DFT results

Within revPBE, the (110) surface of Ag [Fm-3m] (8.5 Å film) (remark: doubtful) is found to have an electronic density of states near the Fermi level (within about 0.2 eV) of 0.318 states/eV per atom.

Within PET-OMat-S (machine-learned potential), a Zr_Ti center in cubic Ta3TiC4 [Pm-3m] (1 in 4) is found to have a ΔE_sub of 0.1 eV.

Measurements on undoped ZnTe (sphalerite, F-43m) find a band gap of 2.2 eV. A Se_Te center in cubic zinc telluride (1 in 16) was studied in AM05, where its theoretical widest band gap in the vicinity of the Fermi level equals 1.587 eV and its theoretical HOMO-LUMO gap equals 1.587 eV.

A Vac_Ta[0] center in trigonal TaNbN [P31m] (27-atom cell, from the pure elements) was studied in SevenNet-l3i5 (machine-learned potential), where its defect formation energy equals 3.2 eV.

Within DFT (PBE), cubic Ca6N2SbAs [Fm-3m] is found to have a ΔHf of -1.1 eV per atom.

Measurements on unstrained ZrTe2 (CdI2 type, P-3m1) find a = 3.95 Å. Within PBE+D3(BJ), ZrTe2 [P-3m1] (under -0.75% of biaxial strain in the (0001) plane) is found to have a lattice parameter along the a axis of 3.846 Å and a c of 6.564 Å.

Within DFT (PBEsol), a neutral Sn-on-Hf antisite in HfSnO4 [Cmmm] (24-atom cell, from the pure elements) is found to have a defect formation energy of 5.6 eV.

Measurements on Li2ZnCl4 (Fd-3m) find a volume of 19.77 Å³/atom (diffraction). Li2ZnCl4 [Fd-3m] was studied in SevenNet-l3i5 (machine-learned potential), where its volume equals 20 Å³/atom.

the tetragonal Ti3CN2 (001) surface [I4/mmm] (12.7 Å film) was studied in PET-MAD-S 1.6 (machine-learned potential), where its E_surf equals 1.3 J/m^2.

Within DFT (PBE), monoclinic ScInGa2O6 [Cm] (remark: doubtful: it includes the strain energy of another functional's geometry) is found to have a ΔE_mix vs. C2/m InGaO3 and C2/m ScGaO3 of 5.879 meV atom⁻¹.

Within rev-vdW-DF2, a sheet of SnHfO3 [R-3] (1 layer) is found to have a mh* (harmonic average over directions) of 1.639 m0.

Within WC, Cd substituting for Au in SrAuSi3 [I4mm] (under +0.75% of biaxial strain in the (001) plane (on the ordered crystal's own axes), 1 in 9) is found to have an electronic density of states near the Fermi level (within about 0.4 eV) of 0.250 states/eV per atom.

Ga3Al3As2PSb3 [P31m] was studied in PET-MAD-S 1.6+D3(BJ) (machine-learned potential), where its polycrystalline longitudinal sound velocity equals 4.874 km/s, its transverse elastic wave velocity in the polycrystal equals 2.742 km/s and its elastic-constant Debye temperature TD equals 310.6 K.

orthorhombic In2TaVO8 [Amm2] was studied in PET-MAD-S 1.6 (machine-learned potential), where its volume equals 14 Å³/atom.

A Vac_S[0] center in pyrite-type nickel disulfide [Pa-3] (24-atom cell) was studied in DFT (PBEsol), where its mean radial displacement of the defect's first coordination shell (positive outward) equals 0.070 Å and its maximum host-atom displacement Δr_max equals 0.121 Å.

Within MACE-MPA-0 (machine-learned potential), a Br_B center in manganese aluminum boride MAB phase [Cmmm] (1 in 10) is found to have a ΔE_sub of 8.0 eV.